Simulation summary

CaZnHf2N4 (Cmcm, orthorhombic), Sc replacing Ca (Sc_{Ca}), on 1 of 4 sublattice sites / DFT-r2SCAN / calculated largest eigenvalue gap in the neighborhood of the Fermi level 0.860 eV / calculated E_gap (HOMO-LUMO) 0.000 eV
NiAl2O4 (I41/amd), Be substituting for Ni, 1 in 4 / DFT-PBEsol / density of states within about 0.4 eV of the Fermi energy 0.321 states/eV per atom / near-EF spin polarization -99.96 % / total magnetization of the cell 6 Bohr magnetons / max. atomic spin moment ms 1.550 Bohr magnetons
BaIrNiZn (R3m) / BEEF-vdW (remark: doubtful: it includes the strain energy of another functional's geometry) / heat of formation -0.21 eV atom⁻¹
NiCu3Al(11-20) surface (R3m, rhombohedral), film 5.2 angstroms in thickness / DFT-PBEsol / ⟨dNN⟩ 2.409 Å / distance between the top and bottom atomic planes of the slab 4.275 Å / min. internuclear distance 2.327 Å
Co2Pd2Ni (R3m, rhombohedral) / EAM (force field) / C44 50.12 GPa / polycrystalline Poisson's ratio ν (Hill average) 0.349 / isotropic aggregate VP 4.933 km s⁻¹ / vt (polycrystal) 2.374 km s⁻¹ / Debye temperature from elastic constants 339.6 K
ordered NbTe0.25S1.75 (P3m1, trigonal) / rev-vdW-DF2 / mean atomic volume 20.1 Å³ per atom
Ag2B2MnO6 (R-3, rhombohedral), Al replacing B (Al_{B}), on 1 of 8 sublattice sites / DFT-PBEsol / total magnetization of the cell 12 Bohr magnetons / max. atomic spin moment ms 2.755 Bohr magnetons
Mn2Fe5Co (P-6m2, hexagonal) / MACE-MPA-0 (machine-learned potential) (remark: without LO-TO splitting) / maximum zone-center phonon frequency (no LO-TO splitting) 253 cm⁻¹
SnGe3Se3Te (R3m), Sb substituting for Sn, 1 in 4 / optB88-vdW (remark: doubtful: it includes the strain energy of another functional's geometry) / substitution energy 1.21 eV
Sb2Se2Te (R3m, rhombohedral), Ge replacing Te (Ge_{Te}), on 1 of 7 sublattice sites / r2SCAN+D3(BJ) / substitution energy 1.50 eV
Y2AgSe (Cmcm) / DFT-PBEsol / density of states within about 0.2 eV of the Fermi energy 0.535 states/eV per atom / Voigt–Reuss–Hill shear modulus 31.58 GPa / E_VRH 83.58 GPa / polycrystalline Poisson's ratio ν (Hill average) 0.323 / isotropic aggregate VP 4.343 km s⁻¹ / vt (polycrystal) 2.220 km s⁻¹
Cs4In2S5 (P-1, triclinic), Rb replacing Cs (Rb_{Cs}) (3-fold site), on 1 of 16 sublattice sites / DFT-HSE06 / calculated largest eigenvalue gap in the neighborhood of the Fermi level 3.305 eV / calculated E_gap (HOMO-LUMO) 3.305 eV
Na2NiPbO4 (P2/m), neutral H interstitial, 32-atom cell / PBEsol+DMFT / max. long-lived d moment (PM state) 1.886 Bohr magnetons / largest instantaneous d-shell magnetic moment 1.920 Bohr magnetons
ZrPt4S5Se5 (Cm, monoclinic), free-standing 2D crystal, N = 2 layers / r2SCAN+D3(BJ)-ATM / hole effective mass mh* harmonically averaged over directions 1.052 m_0
Ca6ZrSe8 (Fm-3m, cubic), neutral Se vacancy (V_{Se}) (5-fold site), periodic cell with 30 atoms / PBEsol+SOC (remark: doubtful: the moment doesn't fit the electron count, so bands are partly filled on this k-mesh) / total magnetization of the cell 1.545 Bohr magnetons / max. atomic spin moment ms 0.222 Bohr magnetons / maximum absolute local orbital moment 0.025 Bohr magnetons
Cs2Tl3Br5 (C2/m, monoclinic), Zn replacing Tl (Zn_{Tl}) (6-fold site), on 1 of 9 sublattice sites / r2SCAN+rVV10 / substitution energy 1.59 eV
SrCuSb (P6_3/mmc, hexagonal) / DFT-PBEsol / Debye temperature from elastic constants 277.7 K [observed: Debye temperature = 279 K (polycrystal, from elastic constants, from room-temperature ultrasonic sound velocities)]
NaBTiO4 (I-4), Cd substituting for B, 1 in 5 / DFT-r2SCAN / unit-cell parameter a 4.917 Å / c 7.814 Å / mean distance between the dopant and its 4 nearest neighbours 2.129 Å / relative change in volume per atom 7.132 %
Rb2CrCl4 (I4/mmm), (100) surface, 5.0 Å film / DFT-r2SCAN / magnetic moment 0.57 μB per atom
Sn3GeSi2 (Cm, monoclinic), In replacing Sn (In_{Sn}) (site 2 of 6), on 1 of 18 sublattice sites / DFT (LDA) (remark: doubtful: it includes the strain energy of another functional's geometry) / substitution energy 0.32 eV
Mg2CoCu3O6 (Pm, monoclinic) / PET-OMat-S (machine-learned potential) / mean atomic volume 10.2 Å³ per atom
Sc4InGeC2 (P-6m2, hexagonal), neutral antisite Sc on the Ge sublattice (Sc_{Ge}), periodic cell with 32 atoms / DFT (LDA) / density of states within about 0.4 eV of the Fermi energy 0.559 states/eV per atom
Ag2HgGeSTe3 (Cm, monoclinic) / DFT-HSE06 / mean atomic volume 30.2 Å³ per atom
Rb2PdBr4Cl2 (I4/mmm, tetragonal) / DFT-r2SCAN / unit-cell parameter a 7.283 Å / c 10.37 Å
Ti4SnBiN2(11-20) surface (P-6m2, hexagonal), film 4.8 angstroms in thickness / DFT-PBEsol / work function Φ 3.75 eV
In7PAs4Sb2 (R3m, rhombohedral), neutral In vacancy (V_{In}) (site 3 of 7), periodic cell with 42 atoms / DFT-PBEsol (remark: doubtful: it relaxed to a cell whose proportions differ from the given one's by over 8%) / total magnetization of the cell 0.111 Bohr magnetons / max. atomic spin moment ms 0.010 Bohr magnetons
NbRh2Pt (P4/mmm, tetragonal), vanadium replacing Nb, on 1 of 8 sublattice sites / r2SCAN+SOC / density of states within about 0.4 eV of the Fermi energy 0.621 states/eV per atom
Sc5Ga3 (C2/m, monoclinic), Y replacing Sc (Y_{Sc}) (site 3 of 4), on 1 of 20 sublattice sites / r2SCAN+SOC / density of states within about 0.4 eV of the Fermi energy 0.790 states/eV per atom
Ag2HgGeS3Se(010) surface (Cm, monoclinic), film 7.9 angstroms in thickness / HISS+SOC / calculated energy gap 2.91 eV
HfTa3Si2 (Fmm2, orthorhombic), neutral C in an interstitial position (C_{i}), periodic cell with 36 atoms / DFT-HSE06 / density of states within about 0.4 eV of the Fermi energy 0.389 states/eV per atom
ScVPd14 (P4/mmm), neutral Pd vacancy (site 1 of 5), 32-atom cell, from the pure elements / DFT-PBEsol / formation enthalpy 1.69 eV
NbCu2(101) surface (I4/mmm, tetragonal), film 10.5 angstroms in thickness / DFT-HSE06 (remark: doubtful: it includes the strain energy of another functional's geometry) / surface formation energy 1.98 J m⁻²